Calculated properties

Task: estimate the SevenNet-l3i5 (machine-learned potential) result for the (100) surface of YTaO4 (I-4m2) (6.0 Å film).
Answer: surface formation energy 0.81 J/m^2

Q: What does PBE+D3(BJ) give for a two-dimensional (2D) nanosheet of ordered Hf0.8Zr0.2S2 (C2/m) (2-layer slab)?
A: The computed minimum direct band gap is 1.127 eV.

Task: estimate the PW91 result for Gd3InN (Pm-3m).
Answer: maximum local spin moment 7.274 μB

Task: estimate the rev-vdW-DF2 result for a neutral Se vacancy in WMoSe2Te2 (P-6m2) (24-atom cell).
Answer: average outward relaxation of the first-neighbor shell around the defect -0.022 Å and maximum host-atom displacement 0.042 Å

Task: estimate the HSE06@PBE result for a two-dimensional (2D) nanosheet of α-GeSe (1-layer).
Answer: CBM depth below vacuum 3.19 eV
Experimentally, GeSe (Pnma) has an electron affinity of 4.27 eV (ionisation energy less the band gap).

Task: estimate the PET-MAD-S 1.6 (machine-learned potential) result for Ta2AsP (P-6m2).
Answer: Hill shear modulus 105.1 GPa, VRH Young's modulus 259.9 GPa, C11 240.8 GPa, C12 92.63 GPa, C13 123.8 GPa and C33 351.0 GPa

Task: estimate the r²SCAN result for ordered Si0.5Ge0.375Sn0.125 (P1).
Answer: a-axis lattice constant 3.991 Å, lattice parameter b 6.935 Å and unit-cell parameter c 6.944 Å

Task: estimate the r²SCAN+rVV10 result for a two-dimensional (2D) nanosheet of rucklidgeite (PbBi2Te4) (1-layer).
Answer: average nearest-neighbor distance 3.130 Å, thickness d from the bottommost to the topmost atom 11.37 Å and a-axis lattice constant 4.429 Å